First-principles data

At the AM05 level, NiCoO₂ (R3̄m) shows a volume of 9.3 Å³/atom. According to r²SCAN, TaW₂B₆ (R3̄m) (-1.5% uniaxial strain along [11-20], other dimensions held) (remark: without LO-TO splitting) has a highest zone-center phonon of 931 cm-1. According to PBEsol, SrNi₃ZnAl (P2/m) (remark: without LO-TO splitting) has a highest zone-center phonon of 326 cm-1. According to HISS, SrTiSi₂O₇ (Cmcm) (+1.5% uniaxial strain along [001]) has a volume of 12.5 Å³/atom. At the r²SCAN level, Rb₂Li₂Cd₂SeS₃ (C2) shows a hole mass (harmonic mean over directions) of 0.832 m_e, a highest zone-centre vibration of the computed cell of 361.6 cm⁻¹ and an energy of mixing from RbLiCdS2 and RbLiCdSe2 in the I-4m2 structure of 2.614 meV/atom. Experiment gives unstrained ZrSiO4 (amorphous) a band gap of 6.0 eV. According to HSE06, reidite (ZrSiO₄) (+0.8% biaxial strain in the (001) plane) has a calculated band gap of 5.97 eV. At the HISS level, SrAuAg (P1̄) shows a calculated band gap of 0.00 eV. At the LDA level, Mg₃NCl₂I (Pm) (remark: doubtful) shows a hole mass (harmonic mean over directions) of 0.634 m_e. At the PBE0 level, NiGa₂S₄ (C2/m) (-4.5% uniaxial strain along [010]) shows a largest spin moment on one atom of 1.545 μB. According to r²SCAN+D3(BJ)-ATM, Cs₃Li₃Sb₂ (R3̄m) has an electron effective mass of 0.22 m_e. According to SCAN, TiMoAu (P4/nmm) (on the lattice of TiNbAu) has a density of states within about 0.2 eV of the Fermi level of 0.578 states/eV per atom. Measurements on unstrained GaN (P63mc) find a highest zone-centre phonon of 692 cm⁻¹ (300 K, inelastic x-ray scattering). At the PBEsol level, alpha-GaN (+6.75% shear strain between [11-20] and [1-100]) (remark: without LO-TO splitting) shows a highest zone-center phonon of 677 cm-1. At the HSE03 level, Cs₂BaPtO₄ (I4̄m2) (remark: without LO-TO splitting) shows a highest zone-center phonon of 715 cm-1. At the PBEsol level, Zr₂Ti₃VO₂ (Imm2) (-3.6% uniaxial strain along [010], other dimensions held) (remark: without LO-TO splitting) shows a highest zone-center phonon of 577 cm-1. At the r²SCAN level, BaLi₂Se₂ (I4/mmm) shows a hole mass (harmonic mean over directions) of 0.641 m_e. At the GAM level, MgLaNi₂Si₂ (P3̄m1) shows a density of states within about 0.2 eV of the Fermi level of 0.627 states/eV per atom. At the LDA level, TaPd₂ (Immm) (+3.6% biaxial strain in the (001) plane) (remark: doubtful: the average over energy may be far from the value at the Fermi level itself, and can even change the other way) shows a density of states within about 0.2 eV of the Fermi level of 0.613 states/eV per atom. At the SCAN level, Ba₂CN₂BrI (Cm) shows a hole mass (harmonic mean over directions) of 1.618 m_e. According to SCAN, AgYSn2 (P4/mmm) (on the lattice of MgYSn2) (remark: doubtful) has a mean Fermi velocity of 6.913 10⁵ m/s. At the HSE06 level, Sr₆SiGeO₂ (Imm2) (at 2 GPa) shows a calculated band gap of 0.55 eV. According to PBEsol, Cu₈Ga (I4/mmm) has a volume of 11.6 Å³/atom. According to PBEsol+DMFT, B2 NiMn has a largest lasting moment of a d shell in the paramagnet of 3.636 μB and a largest instantaneous moment of a d shell of 3.768 μB. At the r²SCAN level, Mn₃Pt₂ (P4/mmm) (-2% uniaxial strain along [100]) (remark: not the ground state) shows a density of states within about 0.2 eV of the Fermi level of 0.372 states/eV per atom, a spin polarisation near the Fermi level of -33.72 % and a largest spin moment on one atom of 4.173 μB. According to MACE-MPA-0+D3(BJ) (machine-learned potential), HfZrTi₂S₈ (P3m1) (-3% uniaxial strain along [11-20], other dimensions held) has a lowest optical phonon at the zone centre (negative if imaginary) of 15.07 cm⁻¹. According to HSE06, SnSiO₄ (I4̄) (+4.5% biaxial strain in the (001) plane) has a volume of 19.4 Å³/atom. At the PBEsol level, Ca₃GaO (Pm3̄m) (remark: without LO-TO splitting) shows a highest zone-center phonon of 297 cm-1. According to PBEsol, Ga₇P₃As₃Sb (R3m) (-1.2% uniaxial strain along [0001]) (remark: without LO-TO splitting) has a highest zone-center phonon of 369 cm-1. At the PBEsol level, Cd₅S₄Se (Cm) (+3% uniaxial strain along [010]) shows a lowest optical phonon at the zone centre (negative if imaginary) of 42.08 cm⁻¹. At the PBEsol level, WRu2Ga (Fm-3m) shows a lowest optical phonon at the zone centre (negative if imaginary) of 120.8 cm⁻¹. At the r²SCAN level, Zr₂Ti₂SiGe (Imma) shows a mean distance from Ge to its 9 nearest neighbours of 2.760 Å. At the PET-OMat-S (machine-learned potential) level, Ni₆SiAs (P4/mmm) shows a shear modulus (Hill average) of 88.33 GPa, a Young's modulus (Hill average) of 231.3 GPa, an elastic constant C11 of 302.7 GPa, an elastic constant C12 of 156.7 GPa, an elastic constant C13 of 152.2 GPa and an elastic constant C33 of 295.4 GPa. According to SevenNet-l3i5 (machine-learned potential), CsLiSO₄ (F4̄3m) has a shear modulus (Hill average) of 18.37 GPa, a Young's modulus (Hill average) of 47.05 GPa, an elastic constant C11 of 54.22 GPa, an elastic constant C12 of 26.43 GPa, an elastic constant C44 of 22.16 GPa and a Poisson's ratio (Hill average) of 0.280.